{"formula": "Bi3Te2Se", "sg": "P-3m1", "xc": "PBE+D3(BJ)", "K_0 [GPa]": 40}
{"formula": "tantalum cadmium selenide TaCdSe2", "sg": "P-6m2, hexagonal", "xc": "PBE", "K_0 [GPa]": 38}
{"formula": "BiSbSe3", "sg": "P21/m", "xc": "PBE+D3(BJ)", "K_0 [GPa]": 37}
{"formula": "intermetallic MgAuSn", "sg": "F-43m, cubic", "case": "on the lattice of MgCuSn", "xc": "PBE", "K_0 [GPa]": 123}
{"formula": "Mg2Si", "sg": "Fm-3m", "xc": "SevenNet-0 (machine-learned potential)", "K_0 [GPa]": 54, "experimental value": "bulk modulus = 55 GPa"}
{"formula": "BiSbSTe2", "sg": "R3m", "xc": "SevenNet-0+D3(BJ) (machine-learned potential)", "K_0 [GPa]": 47}
{"formula": "tsumoite (BiTe)", "xc": "rVV10", "K_0 [GPa]": 35}
{"formula": "Ge3C", "sg": "P3m1, trigonal", "xc": "PBEsol", "K_0 [GPa]": 87}
{"formula": "Al4N3P", "sg": "Pm", "xc": "PET-MAD-S 1.6 (machine-learned potential)", "K_0 [GPa]": 159}
{"formula": "GaSc5N6", "sg": "P-3m1", "xc": "MACE-MPA-0 (machine-learned potential)", "K_0 [GPa]": 199}
{"formula": "intermetallic Co2AlCu", "sg": "P-6m2, hexagonal", "xc": "EAM (force field)", "K_0 [GPa]": 113}
{"formula": "KAg4In6", "sg": "P-6m2", "xc": "PET-OMAD-S (machine-learned potential)", "K_0 [GPa]": 52}
{"formula": "B2 MnNi", "xc": "PBEsol", "K_0 [GPa]": 177}
{"formula": "rock-salt HfC", "xc": "PBEsol", "K_0 [GPa]": 256, "experimental value": "bulk modulus = 241 GPa (298 K)"}
{"formula": "NbAs", "sg": "I41md", "xc": "PET-OMAD-S (machine-learned potential)", "K_0 [GPa]": 155, "experimental value": "bulk modulus = 180 GPa (tetragonal, high-pressure XRD)"}
{"formula": "ordered Cd0.5Mg0.5", "sg": "Pm-3m, cubic", "xc": "PBE", "K_0 [GPa]": 43}
{"formula": "ruthenium bismuth iron oxide RuBiFe2O6", "sg": "R3, rhombohedral", "xc": "PET-OMat-S (machine-learned potential)", "remark": "not the ground state", "K_0 [GPa]": 127}
{"formula": "intermetallic MgZrHg6", "sg": "P-6m2, hexagonal", "xc": "PET-OMat-S (machine-learned potential)", "K_0 [GPa]": 59}
{"formula": "zinc thallium aluminum oxide ZnTlAlO4", "sg": "R3m, rhombohedral", "xc": "SevenNet-l3i5+D3(BJ) (machine-learned potential)", "K_0 [GPa]": 151}
{"formula": "GeSSe", "sg": "P3m1, trigonal", "xc": "rev-vdW-DF2", "K_0 [GPa]": 35}
{"formula": "pyrite IrO2", "xc": "PBEsol", "K_0 [GPa]": 328}
{"formula": "vanadium cobalt nickel silicide VCoNiSi6", "sg": "I4mm, tetragonal", "xc": "MACE-MPA-0 (machine-learned potential)", "K_0 [GPa]": 143}
{"formula": "Re2Na2AsP", "sg": "P4mm, tetragonal", "xc": "PET-OMat-S (machine-learned potential)", "K_0 [GPa]": 59}
{"formula": "platinum tantalum silicide Pt2TaSi", "sg": "Pmc21, orthorhombic", "xc": "PET-OMAD-S (machine-learned potential)", "K_0 [GPa]": 201}
{"formula": "Y2Sc6CN", "sg": "Fm-3m, cubic", "xc": "PBE", "K_0 [GPa]": 75}
{"formula": "rubidium hafnium oxide Rb2Hf2O5", "sg": "P4/mmm, tetragonal", "xc": "PBEsol", "K_0 [GPa]": 96}
{"formula": "ordered In0.75Al0.25P", "sg": "Pmm2, orthorhombic", "xc": "PET-OMAD-S+D3(BJ) (machine-learned potential)", "K_0 [GPa]": 74}
{"formula": "ordered GaAs0.75P0.25", "sg": "P-43m, cubic", "xc": "PBE", "K_0 [GPa]": 66}
{"formula": "wurtzite AlN", "sg": "P63mc, hexagonal", "xc": "PW91", "K_0 [GPa]": 196, "experimental value": "bulk modulus = 207.9 GPa (hexagonal)"}
{"formula": "tin zirconium selenide Sn3ZrSe8", "sg": "P-3m1, trigonal", "xc": "MACE-MPA-0+D3(BJ) (machine-learned potential)", "K_0 [GPa]": 26}
{"formula": "PtPdSi", "sg": "P-43m", "xc": "PET-OMat-S (machine-learned potential)", "K_0 [GPa]": 172}
{"formula": "fcc Cu", "xc": "GFN1-xTB (tight binding)", "K_0 [GPa]": 72, "experimental value": "bulk modulus = 137.8 GPa"}